{"compound": "Mg3Y6Cu2Ni", "space_group": "Cmmm", "system": "-0.5% biaxial strain in the (010) plane", "method": "r2SCAN meta-GGA", "density of states within about 0.4 eV of the Fermi level [states/eV per atom]": 0.704, "energy relative to the unstrained cell [meV/atom]": 0.325, "mean in-plane stress, positive in tension [GPa]": -0.389}
{"compound": "orthorhombic Cu3Au3Ga2", "space_group": "Fmmm", "method": "HSE03", "remark": "doubtful: it relaxed to a cell whose proportions differ from the given one's by over 8%", "density of states within about 0.4 eV of the Fermi level [states/eV per atom]": 0.244, "energy of mixing from Cu3Ga and Au3Ga in the Pm-3m structure [meV/atom]": -36.29}
{"compound": "tetragonal TaPdZn2", "space_group": "P4/mmm", "method": "DFT (PBEsol)", "phonon-limited resistivity at 300 K [μΩ cm]": 14.6}
{"compound": "Lu2AlInO6", "space_group": "P21/c", "method": "DFT (PBEsol)", "static dielectric constant": 20.1}
{"compound": "orthorhombic Ga2AsSb", "space_group": "Pmm2", "method": "r2SCAN meta-GGA", "bulk modulus [GPa]": 61}
{"compound": "TiMoCN", "space_group": "Pmm2", "method": "r2SCAN meta-GGA", "density [g/cm³]": 6.929, "mean distance to the nearest neighbour [Å]": 2.152, "lattice constant a [Å]": 2.765, "lattice constant b [Å]": 2.918, "lattice constant c [Å]": 5.045, "mean distance from the Mo site to its 6 nearest neighbours [Å]": 2.167}
{"compound": "orthorhombic Sn2PbSiO8", "space_group": "Cmm2", "method": "r2SCAN meta-GGA", "lowest optical phonon at the zone centre (negative if imaginary) [cm⁻¹]": 89.35, "mean lattice thermal conductivity at 300 K [W/(m K)]": 16.06, "mean lattice thermal conductivity at 300 K with a single isotope of each element [W/(m K)]": 16.32}
{"compound": "rhombohedral KRhF6", "space_group": "R-3", "system": "under an applied pressure of 20 GPa", "method": "MS0", "magnetic moment [μB per atom]": 0.25}
{"compound": "MgScPtAg", "space_group": "F-43m", "method": "r2SCAN-L", "volume [Å³ per atom]": 17.7}
{"compound": "InAl2PAs2", "space_group": "Immm", "method": "DFT (PBEsol)", "remark": "without LO-TO splitting", "highest zone-center phonon [cm⁻¹]": 282}
{"compound": "MnPd", "space_group": "Cmmm", "observed": "MnPd (P4/mmm): volume = 14.84 Å³/atom (diffraction)", "method": "r2SCAN meta-GGA", "remark": "not the ground state", "volume [Å³ per atom]": 15.1}
{"compound": "tetragonal B3N2P", "space_group": "I-4m2", "system": "uniaxial strain ∥ [110]: -2.4%", "method": "GFN1-xTB (tight binding)", "theoretical band gap [eV]": 2.84}
{"compound": "monoclinic SrSiNb2O8", "space_group": "C2/m", "method": "HSE06 hybrid DFT", "theoretical smallest direct gap [eV]": 6.049}
{"compound": "orthorhombic GaIn4P2As3", "space_group": "Imm2", "system": "(001) plane strained biaxially by +3%, remaining dimensions unchanged", "method": "r2SCAN meta-GGA", "remark": "without LO-TO splitting", "highest zone-center phonon [cm⁻¹]": 305}
{"compound": "tetragonal MgPd5Al4", "space_group": "P4/mmm", "method": "r2SCAN meta-GGA", "resistivity from phonons at 300 K (in the basal plane) [μΩ cm]": 7.412, "resistivity from phonons at 300 K (along c) [μΩ cm]": 10.54, "electron-phonon coupling constant λ": 0.392, "electrons' mean free path at 300 K [nm]": 14.18}
{"compound": "rhombohedral TlInS2 (thallium indium disulfide)", "space_group": "R3m", "method": "r2SCAN meta-GGA", "elastic Debye temperature [K]": 221.8}
{"compound": "orthorhombic Sc4Sb3Se", "space_group": "Cmmm", "method": "rev-vdW-DF2", "density of states within about 0.2 eV of the Fermi level [states/eV per atom]": 0.332}
{"compound": "monoclinic Sr2CaNi3Si6", "space_group": "C2/m", "method": "DFT (PBEsol)", "density of states within about 0.4 eV of the Fermi level [states/eV per atom]": 0.367}
{"compound": "CsNaSn2Sb2", "space_group": "P-3m1", "method": "SevenNet-l3i5 (machine-learned potential)", "volume [Å³ per atom]": 37.4}
{"compound": "rhombohedral Ge2C3", "space_group": "R3m", "method": "r2SCAN meta-GGA", "lowest optical phonon at the zone centre (negative if imaginary) [cm⁻¹]": 105.0}
{"compound": "tetragonal DyRh2PtB", "space_group": "P4/mmm", "method": "HSE06 hybrid DFT", "magnetic moment [μB per atom]": 1.00}
{"compound": "tetragonal K2CdTiO4", "space_group": "I-4", "method": "r2SCAN+D3(BJ)-ATM", "theoretical smallest direct gap [eV]": 3.993}
{"compound": "cubic NaLi2As", "space_group": "Fm-3m", "method": "mBEEF", "formation energy [eV per atom]": -0.71}
{"compound": "hexagonal WTaTiC3", "space_group": "P-6", "method": "DFT (PBEsol)", "formation energy [eV per atom]": -0.19}
{"compound": "C49 titanium disilicide", "observed": "TiSi2 (Fddd): volume = 14.14 Å³/atom (diffraction)", "method": "DFT-LDA", "volume [Å³ per atom]": 13.7}
{"compound": "half-Heusler ScPdSb", "space_group": "F-43m", "system": "+1.5% biaxial strain in the (001) plane, other dimensions held", "method": "r2SCAN meta-GGA", "energy relative to the unstrained cell [meV/atom]": 6.866, "mean in-plane stress, positive in tension [GPa]": 3.383}
{"compound": "cubic TaRuAs", "space_group": "F-43m", "method": "r2SCAN meta-GGA", "volume [Å³ per atom]": 17.5}
{"compound": "monoclinic Mg2ZrS3O", "space_group": "Cm", "method": "MACE-MPA-0 (machine-learned potential)", "volume [Å³ per atom]": 21.4}
{"compound": "tetragonal Hg2STe", "space_group": "I-42d", "method": "DFT (PBEsol)", "remark": "without LO-TO splitting", "highest zone-center phonon [cm⁻¹]": 252}
{"compound": "tetragonal BaLi2Se2", "space_group": "I4/mmm", "method": "MVS", "remark": "doubtful", "electron effective mass [electron masses]": 0.50}
{"compound": "trigonal BaSr2ZrAl2O9", "space_group": "P-3m1", "method": "DFT (PBEsol)", "lowest optical phonon at the zone centre (negative if imaginary) [cm⁻¹]": 103.2}
{"compound": "rhombohedral MgBi2Te4", "space_group": "R-3m", "method": "HSE06+D3(BJ)", "elastic constant C13 [GPa]": 31.10, "elastic constant C33 [GPa]": 60.28, "elastic constant C44 [GPa]": 34.27, "Poisson's ratio (Hill average)": 0.254}